Compound	Symmetry	System	experiment	Method	Remark	Result
HfTiO4	Pc	-	HfTiO4 (orthorhombic, Pbcn): optical gap 3.42 eV (film, as deposited, indirect allowed transition, XPS Hf:Ti 0.48:0.52, optical absorption)	GW (G0W0@PBE)	-	calculated energy gap 4.67 eV
Hf₂CaPbO₆	P4/mmm	-	-	MACE-MPA-0 (machine-learned potential)	-	ΔHf -3.05 eV/atom
TaZrSi₂	Pmmm	-	-	GGA-PBEsol	-	ΔHf -0.44 eV/atom
GaMnPt₂	Fm3̄m	-	-	GGA-PBEsol	-	volume per atom 14.5 Å³ per atom
CaSi	P63/mmc	-	-	TPSS	doubtful: it includes the strain energy of another functional's geometry	structural energy difference relative to the Cmcm form 452.4 meV/atom
AlCuAg₂	P4/mmm	at a pressure of 8 GPa	-	GGA-PBEsol	without LO-TO splitting	highest phonon wavenumber at q = 0 (without LO–TO splitting) 289 cm^-1
Mo₄Se₇S	-	nanosheet, biaxial in-plane strain ε = +1%	-	HSE06@PBE	doubtful	ionization potential (IP) 5.41 eV
Cd₃Co₂Sm₄P₆	Cmcm	-	-	GGA-PBE	-	volume per atom 20.5 Å³ per atom
rocksalt YSb	-	-	volume 29.28 Å³/atom (diffraction)	r²SCAN	-	volume per atom 30.0 Å³ per atom
Y₂O₃	R3̄c	-	Y2O3 (Ia-3): volume 14.87 Å³/atom (diffraction)	DFT-LDA	-	volume per atom 13.8 Å³ per atom
TiSnBa₂O₆	P4/mmm	[100] axis strained uniaxially by +1%	-	GGA-PBEsol	-	unit cell dimension c 8.078 Å; density ρ 6.625 g/cm3; mean nearest-neighbor separation 2.166 Å; minimum first-shell coordination distance d_min of O 1.942 Å; largest O–ligand distance in the first coordination shell 2.097 Å; mean strain normal to the load axis -0.243 %
Bi₂ZnTe₄	-	nanosheet, biaxial in-plane strain ε = +2.4%	-	GGA-PBE	-	E_vac − E_CBM 4.65 eV
V₆Pb₂SrO₁₈	R3m	-	-	PBE+U	-	lattice parameter along the a axis 9.891 Å; unit cell dimension c 13.26 Å
Be₂Na₂O₃	P2₁/c	+3.38% shear deformation between [001] and [010]	-	r²SCAN	-	lowest q = 0 optical phonon frequency ν_opt (minus sign if imaginary) 97.79 cm^-1
CrWO₆	P4/mmm	-3% biaxial strain in (001), no Poisson relaxation	-	GGA-PBE	-	net magnetization 0.02 μB/atom
matlockite-type BiOI	-	+1.6% biaxial strain in (001), no Poisson relaxation	-	PBE+D3(BJ)	-	lowest q = 0 optical phonon frequency ν_opt (minus sign if imaginary) 39.02 cm^-1; direction-averaged optical dielectric constant 7.866; static refractive index n(0) averaged over directions 2.805